trigonal VHfSSe3 (No. 156), without spin polarization by vdW-DF-cx → D(E) averaged from about 0.4 eV below to about 0.4 eV above EF 0.516 states/eV per atom
rock-salt AlSb (Fm-3m) by PBE → D(E) averaged from about 0.4 eV below to about 0.4 eV above EF 0.538 states/eV per atom
TaNbO4 (P21/c), +1.5% uniaxial strain along [100] by PBEsol → D(E) averaged from about 0.4 eV below to about 0.4 eV above EF 0.438 states/eV per atom, strain energy 1.390 meV/atom, stress along the uniaxial loading direction (positive for tension) 2.831 GPa
monoclinic TiV3Co4Si4 (No. 6) by LDA → D(E) averaged from about 0.4 eV below to about 0.4 eV above EF 0.767 states/eV per atom
tetragonal MnFeCoPd (No. 99) by PBEsol → D(E) averaged from about 0.4 eV below to about 0.4 eV above EF 1.095 states/eV per atom, largest single-site spin moment (m_max) 3.009 Bohr magnetons
trigonal W3SnSSe7 (No. 156) by PBE → D(E) averaged from about 0.4 eV below to about 0.4 eV above EF 0.172 states/eV per atom
W3ReS8 (P-6m2), at 4.5 GPa by r2SCAN+rVV10 → D(E) averaged from about 0.4 eV below to about 0.4 eV above EF 0.241 states/eV per atom
orthorhombic ordered TiSi0.875Ge0.125 (No. 69) by PBEsol → D(E) averaged from about 0.4 eV below to about 0.4 eV above EF 0.600 states/eV per atom
cubic NiCr2O4 (No. 227), -0.75% [001] uniaxial strain by LDA → D(E) averaged from about 0.4 eV below to about 0.4 eV above EF 0.602 states/eV per atom, spin polarisation in the vicinity of the Fermi level 85.72 %, largest single-site spin moment (m_max) 2.538 Bohr magnetons [lab value: unstrained NiCr2O4 (Fddd): ordered moment = 1.83 μB (for Ni, 2 K, neutron powder diffraction)]
FePt (R-3m), spins alternating (11-20) planes by PBE → D(E) averaged from about 0.4 eV below to about 0.4 eV above EF 1.263 states/eV per atom, largest single-site spin moment (m_max) 2.955 Bohr magnetons [lab value: FePt (chemically ordered): ordered moment = 2.8 μB (for Fe, neutron diffraction)]
monoclinic Zr2Ti2Pt3Si5 (No. 5), in the unit cell of Zr2Ti2Ge3Si5 by PBEsol → D(E) averaged from about 0.4 eV below to about 0.4 eV above EF 0.670 states/eV per atom
hexagonal CeYCo6B4 (No. 191) by PBE → D(E) averaged from about 0.4 eV below to about 0.4 eV above EF 0.594 states/eV per atom
CoAgGa (P3m1), no spin by PBEsol → D(E) averaged from about 0.4 eV below to about 0.4 eV above EF 0.942 states/eV per atom, energy relative to the ferromagnetically initialized state 60.29 meV per Co atom
tetragonal La5Si3 (No. 140), shear strain of +2.4% between the [100] and [001] directions by PBEsol → D(E) averaged from about 0.4 eV below to about 0.4 eV above EF 0.951 states/eV per atom, strain energy 1.459 meV/atom, σ_shear 0.746 GPa
trigonal Zr8Al4CN3 (No. 164), in the unit cell of Ti8Al4CN3 by PBEsol → D(E) averaged from about 0.4 eV below to about 0.4 eV above EF 0.470 states/eV per atom
trigonal VSn4S9Se (No. 156), +1.2% biaxial strain parallel to (0001) by PBE+D3(BJ) → D(E) averaged from about 0.4 eV below to about 0.4 eV above EF 0.203 states/eV per atom, spin polarisation in the vicinity of the Fermi level 77.12 %, largest single-site spin moment (m_max) 1.302 Bohr magnetons, strain energy 2.672 meV/atom, avg. in-plane stress (+ = tension) 1.561 GPa
monoclinic PbSi5C5Sn (No. 6) by PBE → D(E) averaged from about 0.4 eV below to about 0.4 eV above EF 0.183 states/eV per atom
orthorhombic WSnS2Te2 (No. 44), +0.5% biaxial strain parallel to (100) by PBEsol → D(E) averaged from about 0.4 eV below to about 0.4 eV above EF 0.450 states/eV per atom, strain energy 0.116 meV/atom, avg. in-plane stress (+ = tension) 0.201 GPa
Co3NiSi8 (Pm-3m), -4.5% biaxial strain in the (110) plane, other dimensions held by PBE (remark: doubtful) → D(E) averaged from about 0.4 eV below to about 0.4 eV above EF 0.264 states/eV per atom
monoclinic SnPbSi4Ge6 (No. 6), (010) biaxial strain, ε∥ = -4.5%, ε⊥ = 0 by RPBE+SOC → D(E) averaged from about 0.4 eV below to about 0.4 eV above EF 0.054 states/eV per atom
orthorhombic Mo3ReS8 (No. 25), -2% biaxial strain parallel to (010) by GFN1-xTB (tight binding) (remark: doubtful: it relaxed to a cell whose proportions differ from the given one's by over 8%) → D(E) averaged from about 0.4 eV below to about 0.4 eV above EF 0.230 states/eV per atom, strain energy 8.244 meV/atom, avg. in-plane stress (+ = tension) -3.740 GPa
monoclinic CoNiSi4 (No. 12), shear strain of +4.5% between the [010] and [001] directions by PBE → D(E) averaged from about 0.4 eV below to about 0.4 eV above EF 0.204 states/eV per atom, strain energy 6.750 meV/atom, σ_shear 3.622 GPa
Hf2WTaO8 (Cmmm), -3% biaxial strain in the (001) plane, other dimensions held by PBE → D(E) averaged from about 0.4 eV below to about 0.4 eV above EF 0.493 states/eV per atom
rhombohedral ordered Hf0.5Zr0.5N (No. 166) by PBEsol → D(E) averaged from about 0.4 eV below to about 0.4 eV above EF 0.313 states/eV per atom, energy difference ΔE with respect to the P-3m1 ordered configuration -6.560 meV/atom